First-principles data

NbSSe, 2D sheet, isotropic in-plane strain of +1% by GGA-PBEsol (remark: without LO-TO splitting) → highest zone-center phonon 365 cm⁻¹
Sr2ZnTeO6 [C2/m, No. 12], -0.75% biaxial strain parallel to (001) by GGA-PBEsol → energy relative to the unstrained cell 1.235 meV/atom, mean in-plane stress, positive in tension -1.889 GPa
ScB2N3 [C2/m, No. 12], at the lattice parameters of AlB2N3 by HSEsol → computed band gap 2.46 eV
ZrMoNi6 [Pmm2] by WC → density of states within about 0.2 eV of the Fermi level 0.813 states/eV per atom
NbReS4 [P-6m2], at 1.5 GPa by LDA → density of states within about 0.2 eV of the Fermi level 0.741 states/eV per atom
MgB2ZrO6 [R-3, No. 148], -1.5% biaxial strain parallel to (0001) by GGA-PBEsol → strain normal to the (0001) plane 1.411 %
SnWO5 [Pmn21, No. 31] by GGA-PBEsol → lattice constant a 3.797 Å, lattice constant b 3.858 Å, lattice constant c 13.45 Å, density 6.446 g/cm³, mean distance to the nearest neighbour 1.887 Å, shortest distance from O to its first shell of neighbours 1.787 Å
Mo4S2Se3Te3 [Pm, No. 6], -0.75% [100] uniaxial strain by PBE+D3(BJ) → density of states within about 0.4 eV of the Fermi level 0.361 states/eV per atom, energy relative to the unstrained cell 0.511 meV/atom, uniaxial stress, positive in tension -0.991 GPa
FeReO4 [C2/m, No. 12] by PBE+U → lattice constant a 9.495 Å, lattice constant b 5.815 Å, lattice constant c 4.773 Å, β of the conventional cell 93.00 °
InAlSb2 [P-4m2, No. 115], -0.5% [100] uniaxial strain by mBJ → hole mass (harmonic mean over directions) 0.163 m_e
NaK3S2 [Fd-3m, No. 227] by MACE-MPA-0 (machine-learned potential) → lowest optical phonon at the zone centre (negative if imaginary) -117.6 cm⁻¹
AuGaTe2 [P-3m1, No. 164], at the lattice parameters of AuAlTe2 by optB88-vdW → density of states within about 0.2 eV of the Fermi level 0.495 states/eV per atom, mean Fermi velocity 6.744 10⁵ m/s
B1 indium(III) phosphide by GGA-PBEsol → volume 20.3 Å³ per atom; vs lab value: InP (F-43m): volume = 25.41 Å³/atom (diffraction)
TiHf2NbO8 [P2, No. 3] by GGA-PBEsol → volume 13.0 Å³ per atom
Mg4SSeTe2 [Pm], at 1.5 GPa by SevenNet-0 (machine-learned potential) → volume 28.2 Å³ per atom
manganese metal [Fm-3m, No. 225] by GGA-PBE (remark: doubtful) → density 8.440 g/cm³, mean distance to the nearest neighbour 2.482 Å, lattice constant a 3.510 Å, mean distance from the Mn site to its 12 nearest neighbours 2.482 Å; vs lab value: Mn (phase not stated): density = 7.4 g/cm³ (293 K, one allotrope, not named)
Ta5VC3N3 [Imm2] by GGA-PBEsol → density 12.59 g/cm³, mean distance to the nearest neighbour 2.053 Å, lattice constant a 5.817 Å, lattice constant b 9.002 Å, lattice constant c 5.206 Å, mean distance from the V site to its 3 nearest neighbours 1.972 Å
hafnium disulphide [P-3m1, No. 164], at the lattice parameters of HfSe2 by HSE06 → computed band gap 2.13 eV; vs lab value: unstrained HfS2 (1T layered, P-3m1): band gap = 2.0 eV
Zr2TiNiSi4 [Pm, No. 6], -3% [010] uniaxial strain by GGA-PBE → longest distance from Zr to its first shell of neighbours 3.514 Å, mean transverse strain 1.072 %
GaAlN2 [R3m, No. 160], +6.75% shear deformation between [11-20] and [1-100] by SevenNet-0 (machine-learned potential) → energy relative to the unstrained cell 18.09 meV/atom, shear stress 7.691 GPa
manganese phosphorus triselenide [R-3, No. 148] by LDA+SOC → largest spin moment on one atom 4.113 μB; vs lab value: ordered moment = 4.67 μB (for Mn, give or take 0.15, at 15 K, by neutron total scattering, on a powder)
Sn3Ge3N8 [Pm, No. 6], +2.25% biaxial strain parallel to (100) by GGA-PBE → volume 15.2 Å³ per atom
LaY3O6 [R3, No. 146], -1.2% biaxial strain parallel to (0001) by GGA-PBEsol → strain normal to the (0001) plane 1.399 %
Fe2CoNi2 [I4mm, No. 107] by GGA-PBEsol → volume 10.7 Å³ per atom